According to r²SCAN, BaCd2P2 [P-3m1] (+1.5% biaxial strain in the (11-20) plane) (remark: without LO-TO splitting) has a highest phonon wavenumber at q = 0 (without LO–TO splitting) of 251 cm⁻¹. When unstrained BaCd2P2 (P-3m1) is measured, the highest zone-centre phonon is 262 cm⁻¹ (powder, Raman). At the EAM (force field) level, Ta3Co2Mo4 [P-3m1] (remark: without LO-TO splitting) shows a highest phonon wavenumber at q = 0 (without LO–TO splitting) of 239 cm⁻¹. According to r²SCAN, MnGe4S5 [I4] (remark: not the ground state; without LO-TO splitting) has a highest phonon wavenumber at q = 0 (without LO–TO splitting) of 264 cm⁻¹. At the PET-OMAD-S (machine-learned potential) level, CsKMgPb [Amm2] (remark: without LO-TO splitting) shows a highest phonon wavenumber at q = 0 (without LO–TO splitting) of 279 cm⁻¹.